Calculated properties

1. HfZrTiN3 (space group P6_3mc, #186): PBEsol phonon-limited resistivity at 300 K 18 μΩ cm
2. TiZr2Ag (space group Cmmm): WC density of states within about 0.4 eV of the Fermi level 0.910 states/eV per atom
3. Ta2MoZn (space group P4/mmm): SG4 (remark: doubtful) mean Fermi velocity 3.858 10⁵ m/s
4. hexagonal close-packed Zn, input structure: Cmcm, No. 63: PBEsol resistivity times mean free path, ρλ (in the basal plane) 10.27 10⁻¹⁶ Ω m², resistivity times mean free path, ρλ (along c) 7.378 10⁻¹⁶ Ω m², energy relative to the hcp structure 0.00 meV/atom
5. TiWCN (space group Amm2, #38): HSE06 density of states within about 0.2 eV of the Fermi level 0.133 states/eV per atom, spin polarisation near the Fermi level -30.99 %, largest spin moment on one atom 0.511 μB
6. MoRu2 (space group P6_3/mmc, #194): PBEsol calculated band gap 0.0 eV
7. Ba2AlAu (space group P3m1): HSE06 density of states within about 0.2 eV of the Fermi level 0.922 states/eV per atom, mean Fermi velocity 3.037 10⁵ m/s
8. Mg3N2 (space group P6_3/mmc, #194), (0001)-plane biaxial strain: -2.25%, cell clamped out of plane: SG4 (remark: without LO-TO splitting) highest zone-center phonon 701 cm⁻¹
9. CdPb4Te5 (space group I4/mmm, #139): optB88-vdW (remark: doubtful: it includes the strain energy of another functional's geometry) formation energy -0.4 eV per atom
10. ordered MoS0.5SeTe0.5 (space group R3m, #160): r2SCAN+D3(BJ) lattice constant a 3.325 Å, lattice constant c 39.13 Å, density 6.776 g/cm³, mean distance to the nearest neighbour 2.522 Å, shortest distance from S to its first shell of neighbours 2.430 Å, longest distance from S to its first shell of neighbours 2.430 Å
11. Ni6InSb (space group P-6m2, #187): SevenNet-l3i5 (machine-learned potential) lowest optical phonon at the zone centre (negative if imaginary) 82.06 cm⁻¹
12. OsInOCl4 (space group C2/m, #12): r2SCAN+rVV10 mean distance from the In site to its 8 nearest neighbours 3.001 Å
13. RbNa2AgO2 (space group Pnnm, #58): HSE06 volume 19 Å³ per atom
14. YZnSn2 (space group P4/nmm, #129), under biaxial strain of -0.5% in the (001) plane: MACE-MPA-0 (machine-learned potential) volume 23 Å³ per atom
15. ZrGeO4 (space group Cmmm, #65), under biaxial strain of -1.5% in the (001) plane: GAM volume 11 Å³ per atom; vs lab value: unstrained ZrGeO4 (I41/a): volume = 10.41 Å³/atom (diffraction)
16. CsK2Sb (space group Fm-3m), -2% biaxial strain in the (001) plane: BEEF-vdW calculated band gap 0.9 eV; vs lab value: CsK2Sb (cubic, Fm-3m): band gap = 1.0 eV (p-type photocathode)